Computed values

CAM-B3LYP predicts that MgCdZn3SSe4 (Cm) has an atomic volume of 24.2 A^3/atom.
HSE06 predicts that antiperovskite Sr3SnO (Pm-3m) has a theoretical minimum direct band gap of 0.179 eV.
r²SCAN gives scheelite-type CaMoO4 (I41/a) an a of 5.226 Å, a c-axis lattice parameter of 11.38 Å, a ρ_calc of 4.274 g/cc, an average distance from each atom to its closest neighbor of 1.888 Å and a mean interatomic distance between calcium and its 8 nearest neighbouring atoms of 2.454 Å. Experiment gives it a = 5.226, c = 11.43 Å (scheelite, 298 K, X-ray diffraction) and a density of 4.34 g/cm³ (powellite, average specific gravity of natural samples).
HSE06 gives Ba2LaZrO6 (C2/m) (uniaxial strain ε = -2.4% along [010]) an electronic density of states near the Fermi level (within about 0.2 eV) of 0.796 states/eV per atom, a strain energy of 3.883 meV atom⁻¹ and a tension-positive uniaxial stress of -3.207 GPa.
r²SCAN predicts that Cs2Al2P2S (C2/m) (+2% biaxial strain parallel to (001), zero out-of-plane strain) has a lowest zone-center optical phonon frequency (negative if imaginary) of 49.48 cm^-1.
PET-OMAD-S (machine-learned potential) gives ordered Ge0.25Si0.75 (Fmm2) (remark: without LO-TO splitting) a highest optical phonon frequency at Γ of 485 cm^-1. Experiment gives Ge0.25Si0.75 (diamond-type random alloy, Fd-3m) a highest zone-centre phonon of 502 cm⁻¹ (film, 300 K, Raman scattering).
HSEsol gives CdBe5S5Se (P3m1) an electron band mass of 0.63 m₀.
HSE06 predicts that W2CSi (Pmn2_1) has a ΔE_f of 0.11 eV/atom.
r²SCAN predicts that Sc2AlN3 (P-3m1) has an atomic volume of 10.4 A^3/atom.
BEEF-vdW gives TaZrVN3 (P-6) an atomic volume of 11.3 A^3/atom.
HSE06 predicts that TiNiGe (P-6m2) (fixed TiIrGe cell) has a lowest zone-center optical phonon frequency (negative if imaginary) of 121.6 cm^-1.
PET-OMat-S (machine-learned potential) gives Y3AsTe2 (P-3m1) (+0.75% (0001) biaxial strain) a lowest zone-center optical phonon frequency (negative if imaginary) of 76.90 cm^-1.
SevenNet-0+D3(BJ) (machine-learned potential) gives Ga2SSe2 (Imm2) an atomic volume of 23.4 A^3/atom.
PBEsol predicts that TiMo5Pt2 (P-4m2) has an elastic constant C33 of 455.6 GPa, an elastic constant C44 of 70.71 GPa, a Poisson's ratio ν_H in the Hill approximation of 0.338, a polycrystalline longitudinal sound velocity of 5.634 km/s, a polycrystalline shear wave velocity of 2.787 km/s and a Debye temperature (elastic) of 375.6 K.
PET-MAD-S 1.6 (machine-learned potential) gives Zn7Se3Te4 (R3m) a bulk modulus of 52 GPa.
PBEsol predicts that Ca2AgAuP2 (C2/m) has a ΔE_f of -0.85 eV/atom.
RPA@r2SCAN gives GaB3N3P (R3m) a ΔE_f of -0.49 eV/atom.
r²SCAN predicts that InAlSb2 (I-42d) has a ρ_calc of 4.971 g/cc, an average distance from each atom to its closest neighbor of 2.718 Å, an a of 6.367 Å, a c-axis lattice parameter of 12.70 Å and a shortest In nearest-neighbor distance of 2.834 Å.
r²SCAN gives Sr4Ca2P3At3 (C2/m) an atomic volume of 34.4 A^3/atom.
optB88-vdW gives LuSc3S4F4 (I4mm) (remark: doubtful: it includes the strain energy of another functional's geometry) a ΔH_mix relative to ScSF (P4/nmm) and LuSF (P4/nmm) of 8.970 meV atom⁻¹.
HSE06+D3 predicts that Li2ZrCl6 (lithium zirconium chloride) (R-3) (remark: without LO-TO splitting) has a highest optical phonon frequency at Γ of 353 cm^-1.
mTASK predicts that Pb3Sn2Se2Te3 (Imm2) has a theoretical bandgap of 0.81 eV.
PET-OMAD-S (machine-learned potential) gives MgZnSeTe (I2_12_12_1) (at 8 GPa) (remark: without LO-TO splitting) a highest optical phonon frequency at Γ of 339 cm^-1.
HSE06 predicts that AlSbO4 (aluminum antimonate) (P2/c) has a theoretical bandgap of 4.12 eV.